At the r2SCAN meta-GGA level, AlHf4C3 in P63/mmc, no. 194 (remark: without LO-TO splitting) shows a highest zone-center phonon of 657 cm⁻¹. According to r2SCAN meta-GGA, AgTi2P3O12 in R-3c, no. 167 (remark: without LO-TO splitting) has a highest zone-center phonon of 1214 cm⁻¹. At the r2SCAN meta-GGA level, FeGeOTe in P212121, no. 19 (remark: has imaginary modes; without LO-TO splitting) shows a highest zone-center phonon of 610 cm⁻¹. According to r2SCAN meta-GGA, X2-Y2SiO5 (remark: without LO-TO splitting) has a highest zone-center phonon of 994 cm⁻¹. In the lab, it shows a highest zone-centre phonon of 970.5 cm⁻¹ (infrared generalized ellipsometry). At the r2SCAN+rVV10 level, Ti(H2PO4)(PO4) in P21/c (remark: without LO-TO splitting) shows a highest zone-center phonon of 3608 cm⁻¹. At the r2SCAN meta-GGA level, Rh2KAs2 in I4/mmm, no. 139 (remark: without LO-TO splitting) shows a highest zone-center phonon of 268 cm⁻¹. According to r2SCAN+rVV10, TlC6OF5 in P-1, no. 2 (remark: without LO-TO splitting) has a highest zone-center phonon of 1668 cm⁻¹. At the r2SCAN meta-GGA level, α-AlLiSi2O6 (remark: without LO-TO splitting) shows a highest zone-center phonon of 1108 cm⁻¹. According to r2SCAN+rVV10, AlInMgTe4 in I-4, no. 82 (remark: without LO-TO splitting) has a highest zone-center phonon of 323 cm⁻¹. At the r2SCAN meta-GGA level, Cu2Ba2TeSeF2 in P4mm, no. 99 (remark: has imaginary modes; without LO-TO splitting) shows a highest zone-center phonon of 262 cm⁻¹. According to r2SCAN meta-GGA, PdK2CsF5 in P4/mbm, no. 127 (remark: without LO-TO splitting) has a highest zone-center phonon of 541 cm⁻¹. According to r2SCAN meta-GGA, BeCsF3 in Pnma, no. 62 (remark: without LO-TO splitting) has a highest zone-center phonon of 925 cm⁻¹.